## GeCrTe3 (R-3, #148)
r2SCAN+D3(BJ) results
mean atomic volume: 28.1 Å³ per atom
lab value: volume = 27.36 Å³/atom (270 K, diffraction)

## berlinite (AlPO4) (P3121, #152)
MACE-MPA-0+D3(BJ) (machine-learned potential) results
mean atomic volume: 12.9 Å³ per atom
lab value: volume = 12.88 Å³/atom (298 K, diffraction)

## WC-type HfS (P-6m2, #187)
MACE-MPA-0 (machine-learned potential) results
mean atomic volume: 17.2 Å³ per atom

## K2Li2HfTiN4 (I-42m)
PBE results
mean atomic volume: 16.5 Å³ per atom

## VTiSi4 (C2/m, #12)
PET-MAD-S 1.6 (machine-learned potential) results
mean atomic volume: 13.4 Å³ per atom

## ordered In0.75Ga0.25N (Pm, #6)
GFN1-xTB (tight binding) results
mean atomic volume: 16.1 Å³ per atom

## InGaAlAs3 (P3m1, #156)
PBE results
mean atomic volume: 25.6 Å³ per atom

## MoN (P63/mmc, #194)
PET-OMat-S (machine-learned potential) results
mean atomic volume: 10.1 Å³ per atom
lab value: MoN (P63mc): volume = 10.01 Å³/atom (diffraction)

## wurtzite InP
PBE results
mean atomic volume: 26.4 Å³ per atom
lab value: InP (F-43m): volume = 25.41 Å³/atom (diffraction)

## MgZn2O3 (Imm2, #44)
MACE-MPA-0 (machine-learned potential) results
mean atomic volume: 12.3 Å³ per atom

## PtPdNi2Si2 (P3m1)
LDA results
mean atomic volume: 12.8 Å³ per atom

## BiSbTe3 (P2/m, #10)
PBE+D3(BJ) results
mean atomic volume: 32.7 Å³ per atom

## RuVO3 (R3c, #161)
PBE results
mean atomic volume: 10.1 Å³ per atom

## ordered Sn0.5Ge0.5Bi2Te4 (P-1, #2)
rVV10 results
mean atomic volume: 34.8 Å³ per atom

## GaAs
PBE+D3(BJ) results
mean atomic volume: 23.1 Å³ per atom
lab value: volume = 22.59 Å³/atom (diffraction)

## InAl2PAs2 (Imm2, #44)
PBE results
mean atomic volume: 24.4 Å³ per atom

## KAgAlF5 (Pmmm, #47)
RPBE results
mean atomic volume: 16.8 Å³ per atom

## ordered Ba0.5SrCa1.5Hg2 (Pm, #6)
PBE results
mean atomic volume: 32.4 Å³ per atom

## MoCu2Al (P4/mmm, #123)
PBE results
mean atomic volume: 13.5 Å³ per atom

## InB3N4 (P-43m)
PET-MAD-S 1.6 (machine-learned potential) results
mean atomic volume: 8.0 Å³ per atom

## GeSi2N4 (Pm)
PET-OMat-S (machine-learned potential) results
mean atomic volume: 11.3 Å³ per atom

## 3R-MoS2
r2SCAN+rVV10 results
mean atomic volume: 18.0 Å³ per atom
lab value: volume = 17.61 Å³/atom (diffraction)

## SnGeS3 (P21/c)
rVV10 results
mean atomic volume: 25.2 Å³ per atom
lab value: volume = 24.47 Å³/atom (diffraction)

## Hf3Co2RuB3 (Amm2)
LDA results
mean atomic volume: 11.6 Å³ per atom

## rock-salt PbSe
PBEsol results
mean atomic volume: 28.3 Å³ per atom
lab value: volume = 28.71 Å³/atom (diffraction)

## AlInNAs (P3m1, #156)
PBE results
mean atomic volume: 19.4 Å³ per atom

## ordered Al0.25Ga0.75P0.25As0.5Sb0.25 (Cm, #8)
PET-OMat-S (machine-learned potential) results
mean atomic volume: 24.5 Å³ per atom

## Li2H4O2BrCl (P21/m, #11)
SevenNet-0 (machine-learned potential) results
mean atomic volume: 12.3 Å³ per atom

## YNi2Pt3 (Cmmm, #65)
PBEsol results
mean atomic volume: 15.8 Å³ per atom

## ordered Co2Hf0.5Zr0.5Ge2 (Cmmm, #65)
WC results
mean atomic volume: 14.3 Å³ per atom

## K4ZnAsP (R3m, #160)
PET-OMat-S (machine-learned potential) results
mean atomic volume: 36.2 Å³ per atom

## ordered Sn0.25Si0.25Ge0.5 (Cm, #8)
GFN1-xTB (tight binding) results
mean atomic volume: 25.3 Å³ per atom